Task: estimate the DFT (r2SCAN) result for La2Mg2Te5 (Cmc21, #36).
Answer: density 5.70 g/cm³, energy above competing phases 58 meV/atom and cohesive energy 3.98 eV/atom

Q: What does DFT (r2SCAN) give for Sr2Y2Al3TaO12 (Pc, #7)?
A: The volume is 11.1 Å³ per atom.

Q: What does DFT (r2SCAN) give for Ti2MnCo (Fm-3m, #225)?
A: The net moment is 0.00 μB per atom.

Q: What does DFT (r2SCAN) give for Cs7LiSn8(210) (Pa-3, #205)?
A: The surface energy is 0.22 J/m².

Q: What does PBEsol+DMFT at 600 K with a fixed double counting, paramagnetic give for La3NiAlSe7 (P63, #173) (double counting: fixed, bands: pbesol, kelvin: 600)?
A: The paramagnet's gap by DMFT is 0.0 eV, the paramagnet's largest lasting local moment along one axis by DMFT is 1.04 μB and the largest instantaneous local moment along one axis by DMFT is 1.27 μB.

Task: estimate the rev-vdW-DF2 result for ClF·HF (P21).
Answer: energy of formation -1.04 eV per atom

Task: estimate the DFT (r2SCAN) result for Ba3MgMn6Cu2As6Te2 (Imm2, #44).
Answer: volume 23.8 Å³ per atom

Task: estimate the DFT (r2SCAN) result for Sc4N (Cmce, #64).
Answer: volume 19.8 Å³ per atom

Q: What does DFT (r2SCAN) give for Ge3N4 (Cm, #8)?
A: The electronic permittivity by r2SCAN is 6.67.

Task: estimate the HSE06 fit to orders result for VB2O4 (C2/c) (transition: Néel).
Answer: mean-field Néel temperature by the fit to orders in HSE06 1229 K, Curie-Weiss temperature by the fit to orders in HSE06 -1246 K, magnon bandwidth by the fit to orders in HSE06 211 meV and magnon speed by the fit to orders in HSE06 70.9 km/s

Q: What does r²SCAN+U give for TiV2O6 (P42/m, #84)?
A: The density is 4.48 g/cm³ and the energy above competing phases is 14 meV/atom.

Task: estimate the DFT (r2SCAN) result for Y2TiN2 (Cm, #8).
Answer: net moment 0.00 μB per atom

Task: estimate the DFT (r2SCAN) result for Ba2CuN2 (I4/mmm, #139).
Answer: volume 21.5 Å³ per atom

Q: What does r²SCAN+rVV10 give for YGaMoO6 (P21/c, #14)?
A: The energy of formation is -2.70 eV per atom.

Measurements on Ag3VO4 (C2/c) find a volume of 14.58 Å³/atom (100 K, diffraction).
Task: estimate the DFT (r2SCAN) result for Ag3VO4 (C2/c, #15).
Answer: volume 14.4 Å³ per atom

Q: What does DFT (r2SCAN) give for Ca3Ti2VN6 (P21/m, #11)?
A: The energy of formation is -1.53 eV per atom.

Task: estimate the DFT (r2SCAN) result for La2Zn2BN3 (Pmma, #51).
Answer: net moment 0.00 μB per atom

Task: estimate the r²SCAN+U result for Ca3Fe2(SeO3)6 (R-3c, #167).
Answer: volume 14.2 Å³ per atom

Q: What does DFT (r2SCAN) give for Cu6ZnSn (I41/amd)?
A: The density is 9.05 g/cm³, the energy above competing phases is 43 meV/atom, the cohesive energy is 3.51 eV/atom and the states at Fermi level is 0.26 per eV per atom.

Q: What does DFT (r2SCAN) give for KFe2Sb2 (Cmmm, #65)?
A: The density is 5.04 g/cm³, the energy above competing phases is 95 meV/atom, the cohesive energy is 3.20 eV/atom and the states at Fermi level is 0.23 per eV per atom.

Task: estimate the G₀W₀@r²SCAN, before the exciton result for Rb4NaGeO3(NH)(NH2) (C2/c, #15).
Answer: computed band gap by G0W0, before the exciton 4.61 eV

Q: What does r²SCAN+U give for AgCu3MnTeO6 (C2)?
A: The largest atomic moment is 4.28 μB, the magnetisation is 0.00 T and the lead of parallel spins over the best other order is -1.9 meV per magnetic atom.

Q: What does r²SCAN+rVV10 give for Ag2InAlTe4 (I-4, #82)?
A: The energy of formation is -0.36 eV per atom.

Task: estimate the DFT (r2SCAN) result for ThGaSi (I41md, #109).
Answer: net moment 0.00 μB per atom

Task: estimate the r²SCAN+U result for Sr2CoPdO4 (P2/m, #10).
Answer: energy of formation -2.02 eV per atom

Task: estimate the DFT (r2SCAN) result for BaCoTe3 (Pnma, #62).
Answer: volume 29.6 Å³ per atom

Task: estimate the r²SCAN+U result for LiNi2Fe3O4(BO3)2 (Pbam).
Answer: energy of formation -1.91 eV per atom

Q: What does diffusion Monte Carlo on cohesion (with LDA's fixed nodes, against r²SCAN) give for LiAsF6 (R-3, #148)?
A: The correction by diffusion Monte Carlo to the cohesive energy is 0.08 eV per atom.

Task: estimate the PBEsol+DMFT at 600 K with a fixed double counting, paramagnetic result for V2NiCuSi2 (Pmn21, #31) (double counting: fixed, bands: pbesol, kelvin: 600).
Answer: paramagnet's gap by DMFT 0.0 eV, mass enhancement by DMFT 1.33, electronic heat capacity coefficient γ by DMFT, per formula unit 12.4 mJ/(mol K²), paramagnet's largest lasting local moment along one axis by DMFT 0.33 μB and largest instantaneous local moment along one axis by DMFT 1.92 μB

Task: estimate the DFT (r2SCAN) result for SrRh2Ge4 (C2/m, #12).
Answer: energy of formation -0.39 eV per atom

Task: estimate the DFT (r2SCAN) result for CuMnF4 (P21/c).
Answer: density 4.42 g/cm³, energy above competing phases -16 meV/atom and cohesive energy 4.15 eV/atom

Q: What does DFT (r2SCAN) give for Ca2YP (I4/mmm, #139)?
A: The net moment is 0.00 μB per atom.